Computed values

At the DFT-PBE level, trigonal tellurium (P3_121, no. 152) shows an atomic volume of 35.1 A^3/atom. When it is measured, the volume is 33.94 Å³/atom (diffraction).
At the r²SCAN+rVV10 level, orthorhombic molybdenum trioxide shows an atomic volume of 12.4 A^3/atom. When it is measured, the volume is 12.68 Å³/atom (diffraction).